Computed values

We ran PBEsol on Sr3LaTa3O12 (R3m) and found that its V/N is 13.0 Å³ per atom. We ran PBEsol on Al (aluminum) and found that its V/N is 16.1 Å³ per atom. When Al (Fm-3m) is measured, the volume is 16.60 Å³/atom (diffraction). We ran PET-MAD-S 1.6 (machine-learned potential) on CoB (cobalt monoboride) (Pnma) (at p = 10 GPa) and found that its V/N is 7.3 Å³ per atom. In experiments on CoB (Pnma) at ambient pressure, the volume is 7.86 Å³/atom (diffraction). When HgZnS2 (P3m1) (-2% uniaxial strain along [11-20]) is calculated with Stillinger-Weber (force field), the V/N is 22.2 Å³ per atom. We ran PBEsol on CHf4P4 (I4/mmm) (under biaxial strain of -1.2% in the (001) plane) and found that its V/N is 23.1 Å³ per atom. When ordered Hf0.25Ti0.75O2 (P2/m) is calculated with PBE, the V/N is 11.2 Å³ per atom. We ran PBE on ramsdellite manganese dioxide (under biaxial strain of -3% in the (001) plane) and found that its V/N is 10.0 Å³ per atom. Experiment gives unstrained MnO2 (Pnma) a volume of 9.85 Å³/atom (diffraction). When K2TaCl6 (potassium hexachlorotantalate(IV)) (Fm-3m) is calculated with PBEsol, the V/N is 25.9 Å³ per atom. Experiment gives it a volume of 27.72 Å³/atom (293 K, diffraction).